Calculations on HfTiO4 in I41/amd with r²SCAN yield a calculated smallest direct gap of 4.002 eV.

Calculations on Ni2CaSi2 in No. 139 with AM05 yield a calculated energy band gap of 0.00 eV.

With PBEsol, we obtain for wurtzite BP ((11-20) biaxial strain, ε = -1.2%) a cell volume per atom of 11.3 Å³ per atom. In experiments on unstrained BP (F-43m), the volume is 11.68 Å³/atom (diffraction).

With PBEsol, we obtain for TaKO3 in No. 221 ((001) biaxial strain, ε = +2%) a lowest zone-center optical phonon frequency (negative if imaginary) of -173.4 cm⁻¹.

With rev-vdW-DF2, we obtain for BN in No. 42 (pressurized to 1 GPa) a lattice constant a of 2.512 Å, a b-axis lattice constant of 6.433 Å, a lattice parameter c of 4.343 Å, a density of 2.349 g/cm3, a ⟨d_NN⟩ of 1.449 Å and a minimum first-shell coordination distance d_min of B of 1.449 Å. When BN (cubic (zincblende), F-43m) at ambient pressure is measured, the density is 3.5 g/cm³ (X-ray lattice constant).

Calculations on ordered Ga0.5Al0.5N in No. 123 ((001) biaxial strain, ε = +1.2%) with PBE+D3 yield a strain energy of 3.128 meV/atom and an average of the two in-plane principal stresses (tension taken as positive) of 4.555 GPa.

Calculations on rock salt CdSe with AM05 yield a calculated energy band gap of 0.00 eV. When CdSe (hexagonal, point group 6mm) is measured, the band gap is 1.67 eV (single crystal, 298 K, direct).

With PET-OMAD-S (machine-learned potential), we obtain for IrCu in No. 123 (remark: without LO-TO splitting) a highest-frequency Γ mode without LO–TO splitting of 244 cm⁻¹.

With PBE, we obtain for PbSn3Te4 in No. 221 a cell volume per atom of 33.4 Å³ per atom.

Calculations on 3C-SiC in No. 216 (ε_[001] = -2%, uniaxial) with LDA yield a hole effective mass (harmonic mean over directions) of 0.505 m₀, a strain energy of 4.106 meV/atom and a σ (uniaxial, tension positive) of -6.373 GPa. Measurements on unstrained SiC (3C, F-43m) find a hole mass of 0.45 m_e.

With PBEsol, we obtain for ordered Mg0.75Hg0.25Se in No. 215 a second-order elastic constant C44 of 21.56 GPa, a VRH Poisson's ratio of 0.363, a longitudinal acoustic velocity (polycrystalline average) of 3.861 km s⁻¹, a speed of sound (shear waves, polycrystal) of 1.792 km s⁻¹ and a Debye temperature (elastic) of 200.8 K.

Calculations on MoRuSi in F-43m with PET-OMAD-S (machine-learned potential) yield an arithmetic mean of the Voigt and Reuss shear moduli of 75.35 GPa, a Young's modulus (Voigt–Reuss–Hill average) of 203.3 GPa, a second-order elastic constant C11 of 301.2 GPa, a second-order elastic constant C12 of 186.2 GPa, a second-order elastic constant C44 of 90.28 GPa and a VRH Poisson's ratio of 0.349.

Calculations on Ti3Pt in Pm-3n with PET-OMAD-S (machine-learned potential) (remark: without LO-TO splitting) yield a highest-frequency Γ mode without LO–TO splitting of 312 cm⁻¹.

Calculations on cubic BAs in No. 216 ((110) biaxial strain, ε = -1.2%) with MACE-MPA-0 (machine-learned potential) yield a cell volume per atom of 13.7 Å³ per atom. When unstrained BAs (F-43m) is measured, the volume is 13.63 Å³/atom (diffraction).

Calculations on MnP-type PdSi with PET-OMAD-S (machine-learned potential) yield a cell volume per atom of 14.5 Å³ per atom. Experimentally, it has a volume of 14.65 Å³/atom (diffraction).

Calculations on TiAl3-type Ni3Ta with PBEsol yield an incompressibility of 245 GPa.

With PBEsol, we obtain for Ga3P2Sb in No. 119 a lattice constant a of 4.005 Å, a lattice parameter c of 16.97 Å, a density of 4.793 g/cm3 and a ⟨d_NN⟩ of 2.423 Å.

Calculations on YRbS2 in No. 166 ((0001) biaxial strain, ε = -0.8%) with PBEsol yield a calculated energy band gap of 2.10 eV. Measurements on YRbS2 (R-3m) find a band gap of 4.04 eV (doped, band edge in photoluminescence excitation).

Calculations on rock-salt ZnO in Fm-3m with PBE yield a cell volume per atom of 10.1 Å³ per atom. When ZnO (P63mc) is measured, the volume is 11.90 Å³/atom (293 K, diffraction).

With PBEsol, we obtain for Al (pressurized to 9 GPa) a calculated energy band gap of 0.00 eV. Experimentally, Al (Fm-3m) at ambient pressure has a band gap of 0 eV (a metal, no gap).

With PBEsol, we obtain for AlYScN3 in No. 156 (remark: doubtful: the gap is so narrow that the bands may be inverted) an electron effective mass of 0.27 m₀.

With PBEsol, we obtain for Ni2YP2 in No. 139 a basal-plane ρ_e-ph at room temperature of 18.76 μΩ-cm, a phonon-limited resistivity along the c axis at room temperature of 12.40 μΩ-cm, a dimensionless electron–phonon coupling λ_el-ph of 0.252 and a mean free path l_e of conduction electrons at room temperature of 10.67 nm.

With PET-OMAD-S (machine-learned potential), we obtain for TaZrCN in No. 123 an incompressibility of 270 GPa.

Calculations on alpha-Ga (pressurized to 5 GPa) with revPBE (remark: doubtful) yield a ⟨v_F⟩ of 8.365 10⁵ m/s.

With GLLB-SC, we obtain for ordered Ga0.25Al0.75As in No. 115 a calculated smallest direct gap of 2.469 eV. As measured, Ga0.25Al0.75As (alloy, F-43m) has a smallest direct gap of 2.42 eV (300 K, Schottky barrier photoresponse).

Calculations on TaNbW2 in P4/mmm with r²SCAN yield a second-order elastic constant C13 of 188.2 GPa, a second-order elastic constant C33 of 383.0 GPa, a second-order elastic constant C44 of 58.76 GPa, a free-carrier plasma energy averaged over all directions of 8.016 eV, an unscreened plasma energy in the basal plane of 7.990 eV and an intraband plasma frequency ω_p (E ∥ c) of 8.069 eV.

Calculations on antifluorite Li2Se in No. 225 (ε_[001] = -0.8%, uniaxial) with r²SCAN (remark: doubtful) yield an electron effective mass of 0.38 m₀.

Calculations on TaNbN2 in P-6m2 with r²SCAN yield an incompressibility of 346 GPa.

With PET-MAD-S 1.6 (machine-learned potential), we obtain for MoWHfC2 in No. 160 a cell volume per atom of 12.5 Å³ per atom.

Calculations on AlCuNi in No. 156 with PBEsol yield a lattice constant a of 2.648 Å, a lattice parameter c of 5.960 Å, a density of 6.848 g/cm3 and a ⟨d_NN⟩ of 2.458 Å.

With vdW-DF-cx, we obtain for AuAgLi2 in Fm-3m (on the lattice of AuAgZn2) a N(E) within ~0.2 eV of E_F of 0.260 states/eV per atom, a ⟨v_F⟩ of 9.985 10⁵ m/s, an arithmetic mean of the Voigt and Reuss shear moduli of 23.56 GPa, a Young's modulus (Voigt–Reuss–Hill average) of 62.18 GPa, a second-order elastic constant C11 of 68.62 GPa and a second-order elastic constant C12 of 52.01 GPa.

Calculations on HfTiCAs in No. 156 with PBEsol yield a second-order elastic constant C13 of 129.0 GPa, a second-order elastic constant C33 of 229.7 GPa, a second-order elastic constant C44 of 32.92 GPa, a free-carrier plasma energy averaged over all directions of 3.930 eV, an unscreened plasma energy in the basal plane of 4.391 eV and an intraband plasma frequency ω_p (E ∥ c) of 2.786 eV.